compound; space group; system; measured; method; mean atomic volume [Å^3/atom]
cubic Pd₂SbHg; #225; -; -; DFT-LDA; 17
tetragonal YHfRu₂; #123; (001)-plane biaxial strain: -3.6%; -; MACE-MPA-0 (machine-learned potential); 18
Mg3SbBi; P3m1; -; -; MACE-MPA-0 (machine-learned potential); 28
hexagonal Ag₂CuSn; #187; at 4 gigapascals; -; r²SCAN; 17
orthorhombic TiSi (titanium monosilicide); #65; -; -; PET-OMAD-S (machine-learned potential); 14
tetragonal Pd₅GaAs; #123; [110] axis strained uniaxially by -1%; -; SevenNet-l3i5 (machine-learned potential); 16
α-calcium; -; at 4 gigapascals; Ca (Fm-3m) at ambient pressure: volume 43.93 Å³/atom (298 K, diffraction); DFT-LDA; 32
cubic cesium hexafluoroaluminate; -; [111] axis strained uniaxially by +1%; unstrained Cs3AlF6 (Fm-3m): volume 20.26 Å³/atom (diffraction); r²SCAN; 20
tetragonal Li₂TaPO₆; #83; at 2 gigapascals; -; MACE-MPA-0+D3(BJ) (machine-learned potential); 10
L12 Pd₃Sn; -; -; volume 15.71 Å³/atom (diffraction); GGA-PBE; 16
monoclinic ZnI₂O₆; #4; (001)-plane biaxial strain: +1.5%; -; GGA-PBEsol; 15
PtPd2NiGe4; Pm; -; -; GGA-PBEsol; 15
rock salt silver chloride; #225; -; volume 21.33 Å³/atom (diffraction); GFN1-xTB (tight binding); 22
SiC; P63/mmc; -; SiC (R3m): volume 10.34 Å³/atom (diffraction); RPBE+D3; 8
orthorhombic Ca₂ZrTiO₆; #25; -; -; GGA-PBE; 14
orthorhombic RbY₂CuS₄; #63; -; -; GGA-PBEsol; 23
tetragonal MnFeNi₆; #123; (001)-plane biaxial strain: -3%; -; PET-OMat-S (machine-learned potential); 11
tetragonal TiNbN₂; #123; (001)-plane biaxial strain: -0.75%; -; GGA-PBEsol; 10
tetragonal SnCSi₆; #111; [001] axis strained uniaxially by +1.5%; -; GFN1-xTB (tight binding); 20
trigonal HfMoTiO₆; #156; -; -; DFT-LDA; 10
CrP; P63/mmc; -; CrP (Pnma): volume 12.47 Å³/atom (diffraction); PET-MAD-S 1.6 (machine-learned potential); 12
tetragonal LaBiGa₂O₆; #123; -; -; SevenNet-l3i5 (machine-learned potential); 12
Al2SeS; P21/m; -; -; PBE+D3(BJ); 23
monoclinic TiTaC₂; #10; -; -; r²SCAN; 11